| compound | space group | case | observed | method | remark | computed VBM–CBM gap [eV] |
|---|---|---|---|---|---|---|
| LiCuClBr | P3m1, no. 156 | (11-20) slab, 3.9 Å thin film | - | HSE06 | - | 4.1 |
| SrMnO3 | P6_3/mmc, no. 194 | - | SrMnO3 (4H hexagonal perovskite, P63/mmc): band gap = 2.5 eV (film, UV-Vis transmission) | r2SCAN | not the ground state | 1.1 |
| RhAsI | P3m1, no. 156 | - | - | PBE | - | 0.0 |
| Ba2ZrSnO6 | P4/mmm, no. 123 | - | BaZr0.5Sn0.5O3 (alloy, Pm-3m): band gap = 4.2 eV (UV-vis diffuse reflectance at room temperature) | r²SCANh | - | 3.8 |
| PtCdPb | - | (110) slab, thickness ~9 Å, Li replacing the outermost Cd atoms | - | PBEsol | - | 0.0 |
| wurtzite AlN | - | (10-10) slab, 10.8 Å thin film | bulk AlN (wurtzite, P63mc): band gap = 6.2 eV (300 K, direct) | HSE06@PBE | - | 4.0 |
| CoPI | Pca21 | - | - | LDA | - | 0.0 |
| ilmenite-type MgSnO3 | R-3, no. 148 | (0001) slab, 9.4 Å thin film | MgSnO3 (phase not stated): optical gap = 3.38 eV (film, direct allowed, spray-deposited from 1:1 Mg:Sn solution, annealed at 500 C, Tauc plot) | HSE06@PBE | - | 4.7 |
| Li4AgCuSb2 | R3m, no. 160 | (11-20) slab, 11.5 Å thin film | - | PBE0+D3(BJ)-ATM | - | 1.3 |
| t-HfO2 | - | - | HfO2 (amorphous): band gap = 5.7 eV (electron energy loss spectroscopy) | LAK | - | 5.3 |
| PbSiGe2 | Cm, no. 8 | (010) slab, 8.4 Å thin film | - | LDA | - | 0.0 |
| chalcopyrite AgAlSe2 | I-42d | (110) surface, 4.2 Å film | bulk AgAlSe2 (chalcopyrite, I-42d): band gap = 2.55 eV | HSE06@PBE | - | 3.5 |
| TiGe2O6 | C2 | (001) surface, 5.8 Å film | - | LAK | - | 3.2 |
| zinc-blende Si0.5Ge0.5 | - | (110) slab, 15.9 Å thick hydrogen-passivated film | Si0.5Ge0.5 (alloy, amorphous): optical gap = 1.45 eV (film, hydrogenated a-Si,Ge:H, about 50 at.% Ge, glow discharge, Tauc plot) | LDA | - | 0.9 |
| InGaPAs | R3m, no. 160 | (11-20) slab, 4.1 Å thin film | - | PBE | - | 1.7 |
| InGaAsSb | P3m1, no. 156 | (11-20) slab, 4.3 Å thin film | - | PBEsol | - | 1.5 |
| InSbTe3 | R3m, no. 160 | - | - | LDA | - | 0.0 |
| corundum-type Ti2O3 | R-3c, no. 167 | (0001) slab, 7.0 Å thin film | bulk Ti2O3 (corundum, R-3c): band gap = 0.1 eV (earlier experiment) | PBEsol | - | 0.0 |
| scheelite-type PbWO4 | I4_1/a, no. 88 | (001) slab, 6.0 Å thin film | bulk PbWO4 (scheelite, I41/a): band gap = 3.9 eV | PBE0@PBE | - | 4.7 |
| CaZn2As2 | P-3m1 | (11-20) surface, 8.4 Å film | - | HSE06@PBE | - | 1.5 |
| Pt3Se4S2 | - | sheet | - | HSE06 | - | 2.1 |
| ScAlSi2O7 | C2, no. 5 | - | - | WC | - | 4.5 |
| Bi2O2Se | I4/mmm, no. 139 | - | - | GLLB-SC | - | 1.7 |
| ordered Sb2S1.5Te1.5 | Cm, no. 8 | atomically thin sheet, 1 layer thick | - | LDA | - | 0.5 |
| Ga2O3 | R3m, no. 160 | - | Ga2O3 (C2/m): band gap = 4.8 eV | LDA | - | 1.9 |
| LiSi2N3 | Cmc2_1, no. 36 | (110) slab, 4.6 Å thin film | bulk LiSi2N3 (Cmc21): band gap = 6.4 eV (powder) | revTPSS | - | 3.4 |
| CuPt-ordered In0.5Ga0.5As | R3m, no. 160 | (11-20) slab, 4.2 Å thin film | In0.5Ga0.5As (alloy): band gap = 0.8 eV (polycrystal, 100 K, direct, n = 5e16 to 2.5e18 cm-3, photoconductivity) | LDA | - | 1.6 |
| ordered ZnS0.5Se0.5 | R3m, no. 160 | (11-20) slab, 5.8 Å thin film | - | PBEsol | - | 2.1 |
| RuCoSi2 | P2_1, no. 4 | (001) slab, 4.6 Å thin film | - | PBEsol | - | 0.0 |
| CsAgF3 | I4/mcm, no. 140 | (100) slab, 12.6 Å thin film | - | r2SCAN | - | 0.0 |
| Sr2CuO4 | I4/mmm, no. 139 | (001) slab, 6.0 Å thin film | - | PBE+D3(BJ) | - | 0.0 |
| wurtzite MgSe | P6_3mc, no. 186 | (10-10) slab, 7.3 Å thin film | bulk MgSe (zinc blende, F-43m): band gap = 4.05 eV (300 K) | HSE06@PBE | - | 3.7 |